First-principles data

MACE-MPA-0 (machine-learned potential) gives Ir2 Ni1 Ti3 Zn3 (P-62m) an arithmetic mean of the Voigt and Reuss shear moduli of 41.22 GPa, a Hill-averaged Young's modulus of 111.1 GPa, an elastic stiffness c11 of 183.4 GPa, an elastic stiffness c12 of 117.4 GPa, an elastic stiffness c13 of 84.69 GPa and an elastic stiffness c33 of 164.8 GPa.

DFT (PBEsol) gives ordered Hf0.25Zr0.75O2 (C222) an arithmetic mean of the Voigt and Reuss shear moduli of 40.00 GPa, a Hill-averaged Young's modulus of 111.9 GPa, an isotropic Poisson ratio (VRH) of 0.399, an aggregate compressional wave velocity VP of 6.476 km/s and a transverse sound velocity vt of the polycrystalline aggregate of 2.653 km/s.

PET-OMat-S (machine-learned potential) predicts that H2 Pd1 Sr1 (R-3m) has an arithmetic mean of the Voigt and Reuss shear moduli of 11.20 GPa, a Hill-averaged Young's modulus of 30.37 GPa, an elastic stiffness c11 of 58.36 GPa, an elastic stiffness c12 of 25.23 GPa, an elastic stiffness c13 of 23.97 GPa and an elastic stiffness c33 of 52.32 GPa.

DFT (PBEsol) gives BaZrV2O8 (P-3m1) an arithmetic mean of the Voigt and Reuss shear moduli of 26.69 GPa, a Hill-averaged Young's modulus of 70.98 GPa, an elastic stiffness c11 of 125.7 GPa, an elastic stiffness c12 of 65.92 GPa and an elastic stiffness c13 of 38.37 GPa.

PET-OMat-S (machine-learned potential) predicts that WPdCu (Cmcm) has an arithmetic mean of the Voigt and Reuss shear moduli of 66.62 GPa, a Hill-averaged Young's modulus of 180.6 GPa, an isotropic Poisson ratio (VRH) of 0.355, an aggregate compressional wave velocity VP of 4.654 km/s, a transverse sound velocity vt of the polycrystalline aggregate of 2.204 km/s and a Debye temperature from elastic constants of 304.3 K.

DFT (PBEsol) gives K2 Li1 Na1 S4 Zn2 (C222) an arithmetic mean of the Voigt and Reuss shear moduli of 12.83 GPa, a Hill-averaged Young's modulus of 33.65 GPa, an isotropic Poisson ratio (VRH) of 0.311, an aggregate compressional wave velocity VP of 4.040 km/s and a transverse sound velocity vt of the polycrystalline aggregate of 2.116 km/s.

PET-MAD-S 1.6 (machine-learned potential) predicts that Ta1 Ti3 Zn2 (P-3m1) has an arithmetic mean of the Voigt and Reuss shear moduli of 46.00 GPa, a Hill-averaged Young's modulus of 122.2 GPa, an elastic stiffness c11 of 185.4 GPa, an elastic stiffness c12 of 95.86 GPa, an elastic stiffness c13 of 79.56 GPa and an elastic stiffness c33 of 185.2 GPa.

PET-OMAD-S (machine-learned potential) gives L12 TiAl3 an arithmetic mean of the Voigt and Reuss shear moduli of 58.82 GPa, a Hill-averaged Young's modulus of 147.0 GPa, a relative energy E_rel (reference: I4/mmm structure) of 34.18 meV/atom, an isotropic Poisson ratio (VRH) of 0.249, an aggregate compressional wave velocity VP of 7.122 km/s and a transverse sound velocity vt of the polycrystalline aggregate of 4.115 km/s. In the lab, TiAl3 (tI8, I4/mmm) shows a shear modulus of 93 GPa (polycrystal, average of single-crystal constants) and a Young's modulus of 215.7 GPa (polycrystal, average of single-crystal constants). In the lab, TiAl3 (I4/mmm) shows a Poisson's ratio of 0.196 (ultrasonic pulse echo).

PET-OMat-S (machine-learned potential) gives Pt1 Ru2 Ti1 (P4/mmm) an arithmetic mean of the Voigt and Reuss shear moduli of 122.1 GPa, a Hill-averaged Young's modulus of 312.8 GPa, an elastic stiffness c11 of 349.2 GPa, an elastic stiffness c12 of 180.6 GPa, an elastic stiffness c13 of 183.6 GPa and an elastic stiffness c33 of 344.3 GPa.

PET-OMAD-S (machine-learned potential) predicts that MgGeN2 (I-42d) has an arithmetic mean of the Voigt and Reuss shear moduli of 76.63 GPa, a Hill-averaged Young's modulus of 196.6 GPa, an elastic stiffness c11 of 238.2 GPa, an elastic stiffness c12 of 94.95 GPa, an elastic stiffness c13 of 131.6 GPa and an elastic stiffness c33 of 172.4 GPa.

PET-MAD-S 1.6 (machine-learned potential) gives Cd4 S1 Te4 Zn1 (R3m) an arithmetic mean of the Voigt and Reuss shear moduli of 15.37 GPa, a Hill-averaged Young's modulus of 41.14 GPa, an elastic stiffness c11 of 66.04 GPa, an elastic stiffness c12 of 30.41 GPa, an elastic stiffness c13 of 27.97 GPa and an elastic stiffness c33 of 76.79 GPa.

DFT (PBEsol) gives Au2 In2 S3 Se1 (C2) an arithmetic mean of the Voigt and Reuss shear moduli of 14.59 GPa, a Hill-averaged Young's modulus of 38.17 GPa, an isotropic Poisson ratio (VRH) of 0.308, an aggregate compressional wave velocity VP of 2.746 km/s and a transverse sound velocity vt of the polycrystalline aggregate of 1.447 km/s.

PET-OMAD-S (machine-learned potential) predicts that Al1 Cu1 S4 Zn2 (I-42m) has an arithmetic mean of the Voigt and Reuss shear moduli of 33.84 GPa, a Hill-averaged Young's modulus of 89.08 GPa, an elastic stiffness c11 of 107.7 GPa, an elastic stiffness c12 of 66.33 GPa, an elastic stiffness c13 of 67.77 GPa and an elastic stiffness c33 of 108.6 GPa.

SevenNet-l3i5 (machine-learned potential) gives Ca1 I1 O6 Rb1 Sr1 (R3) an arithmetic mean of the Voigt and Reuss shear moduli of 29.79 GPa, a Hill-averaged Young's modulus of 75.83 GPa, a highest Γ-point phonon frequency of the simulation cell of 676.6 1/cm, an energy relative to the composition-weighted average of RbSr2O6I and RbCa2O6I in their R-3 forms of 9.720 meV/atom, an isotropic Poisson ratio (VRH) of 0.273 and an aggregate compressional wave velocity VP of 4.697 km/s.

PET-OMAD-S (machine-learned potential) predicts that I6 K2 Lu1 Tl1 (R3) has an arithmetic mean of the Voigt and Reuss shear moduli of 3.85 GPa, a Hill-averaged Young's modulus of 10.50 GPa, an elastic stiffness c11 of 19.27 GPa, an elastic stiffness c12 of 12.30 GPa, an elastic stiffness c13 of 10.62 GPa and an elastic stiffness c33 of 13.19 GPa.

DFT (PBEsol) predicts that CsSrCO3F (P-6m2) has an arithmetic mean of the Voigt and Reuss shear moduli of 21.21 GPa, a Hill-averaged Young's modulus of 55.37 GPa, an elastic stiffness c11 of 81.32 GPa, an elastic stiffness c12 of 31.47 GPa and an elastic stiffness c13 of 28.73 GPa.